First-principles data

## dyscrasite (Ag3Sb) (space group #25), +0.5% equibiaxial strain in (001)
r2SCAN results
lattice constant a: 3.252 Å
lattice constant b: 4.730 Å
lattice constant c: 5.143 Å
density: 9.348 g/cm³
mean distance to the nearest neighbour: 2.922 Å
shortest distance from Sb to its first shell of neighbours: 2.957 Å
experiment: Ag3Sb (Pmm2): a = 2.979, b = 4.813, c = 5.215 Å (diffraction, on the paper's own axes); unstrained Ag3Sb (dyscrasite, Pmm2): density = 9.74 g/cm³

## tungsten germanide (WGe2) (space group #139), at 3 GPa
PW91 results
volume: 15.3 Å³/atom

## ordered Hf0.2Zr0.8N (space group #12)
MACE-MPA-0 (machine-learned potential) results
lowest optical phonon at the zone centre (negative if imaginary): 99.86 cm⁻¹

## intermetallic TiMo (space group #65)
r2SCAN results
volume: 15.9 Å³/atom

## Bi2InSbSe6, sheet
PBEsol results
formation energy: -0.35 eV/atom

## InGaNAs (space group #156), uniaxially strained by +2% along [0001]
PBE+D3(BJ) results
density of states within about 0.2 eV of the Fermi level: 0.120 states/eV per atom
energy relative to the unstrained cell: 3.451 meV/atom
uniaxial stress, positive in tension: 2.997 GPa

## InGa3Se2S2 (space group P3m1)
PBE+D3(BJ) results
hole mass (harmonic mean over directions): 0.296 m_e

## sinoite (Si2N2O), uniaxially strained by -0.5% along [001]
PBE results
lowest optical phonon at the zone centre (negative if imaginary): 177.9 cm⁻¹
mean electronic relative permittivity: 3.363
long-wavelength refractive index (mean over directions): 1.834
experiment: unstrained Si2N2O (sinoite, Cmc21): refractive index = 1.85 (at 589 nm, greatest principal value)

## ilmenite CdTiO3 (space group #148)
PBEsol+U results
electron effective mass: 1.02 m_e

## wurtzite BN, +2% equibiaxial strain in (0001)
GFN1-xTB (tight binding) results
calculated band gap: 9.18 eV
experiment: unstrained BN (phase not stated): band gap = 6.0 eV

## Ag11CuSn4 (space group Amm2), +1.6% biaxial strain in the (001) plane
PBEsol results
volume: 18.2 Å³/atom

## manganese palladium antimonide (MnPd2Sb) (space group #123), P4/mmm ordering, 67% unlike pairs
PBE results
density of states within about 0.4 eV of the Fermi level: 0.657 states/eV per atom
spin polarisation near the Fermi level: -8.14 %
largest spin moment on one atom: 3.980 μB
energy relative to the Fm-3m order: 50.59 meV/atom
experiment: MnPd2Sb (Fm-3m): ordered moment = 4.4 μB (for Mn, magnetic and neutron diffraction study)

## rhombohedral BiFeO3, +3.6% equibiaxial strain in (0001)
PBEsol results
strain normal to the (0001) plane: -2.646 %

## ordered Mg0.5Zn0.5O (space group #123)
optB88-vdW results
remark: doubtful: it includes the strain energy of another functional's geometry
energy relative to the R-3m order: -3.388 meV/atom

## lutetium niobium oxide (LuNbO4) (space group #13)
MACE-MPA-0 (machine-learned potential) results
shear modulus (Hill average): 61.40 GPa
Young's modulus (Hill average): 161.9 GPa
Poisson's ratio (Hill average): 0.318
longitudinal speed of sound in a polycrystal: 5.498 km/s
transverse speed of sound in a polycrystal: 2.841 km/s
elastic Debye temperature: 412.8 K

## manganese iron telluride (Mn2FeTe3) (space group #167), +1.5% equibiaxial strain in (0001)
PBEsol results
remark: doubtful
density of states within about 0.4 eV of the Fermi level: 1.062 states/eV per atom
spin polarisation near the Fermi level: -38.52 %
energy relative to the unstrained cell: 2.360 meV/atom

## α-Si3N4 (space group #159), uniaxially strained by +1.5% along [1-100]
PBEsol results
volume: 10.6 Å³/atom
experiment: unstrained Si3N4 (P31c): volume = 10.49 Å³/atom (diffraction)

## intermetallic NiAg (space group #187)
LDA results
remark: doubtful: it includes the strain energy of another functional's geometry
formation energy: 0.33 eV/atom

## B3 BeS
PBE results
formation energy: -1.06 eV/atom
experiment: formation enthalpy = -234 kJ/mol (298 K)

## K3P (space group P63/mmc)
PET-OMAD-S+D3(BJ) (machine-learned potential) results
elastic constant C44: 6.40 GPa
Poisson's ratio (Hill average): 0.272
longitudinal speed of sound in a polycrystal: 3.898 km/s
transverse speed of sound in a polycrystal: 2.183 km/s
elastic Debye temperature: 229.0 K

## vanadium iron germanide (VFe6Ge6) (space group #191)
PBE results
magnetic moment: 0.00 μB/atom

## sodium lanthanum ruthenium oxide (NaLaRu2O6) (space group #123)
r2SCAN results
remark: doubtful
magnetic moment: 0.40 μB/atom

## K2Pb2Si2O7 (space group #147)
PBE results
volume: 17.2 Å³/atom

## C, sheet, in-plane strain: +1.2%, biaxial
LDA results
energy relative to the unstrained cell: 9.547 meV/atom
mean in-plane stress, positive in tension: 4.670 N/m

## titanium molybdenum nitride (TiMoN2) (space group #187), -0.8% equibiaxial strain in (0001)
CHGNet 0.3.0 (machine-learned potential) results
volume: 9.9 Å³/atom

## Ga8Se5S3 (space group Pm)
PET-OMat-S+D3(BJ) (machine-learned potential) results
volume: 23.5 Å³/atom

## intermetallic MnCoPd3Ni3 (space group #25)
PBEsol results
density of states within about 0.2 eV of the Fermi level: 1.127 states/eV per atom
spin polarisation near the Fermi level: -70.33 %
largest spin moment on one atom: 3.659 μB

## magnesium gadolinium aluminum sulfide (MgGd3AlS7) (space group #173)
PBE+U results
lattice constant a: 9.820 Å
lattice constant c: 6.197 Å

## intermetallic Ag2In3 (space group #164)
PET-OMat-S (machine-learned potential) results
formation energy: -0.01 eV/atom

## NbTi3O8 (space group C2/m), -1.2% biaxial strain in the (100) plane
r2SCAN results
longest distance from Nb to its first shell of neighbours: 2.004 Å
strain normal to the (100) plane: 1.485 %

## intermetallic Na2Mg5Sn3 (space group #139), +1.5% equibiaxial strain in (001)
PBEsol results
calculated band gap: 0.00 eV

## dysprosium nickel phosphide (Dy2Ni2P3) (space group #63)
PBE results
lattice constant a: 3.897 Å
lattice constant b: 16.72 Å
lattice constant c: 6.858 Å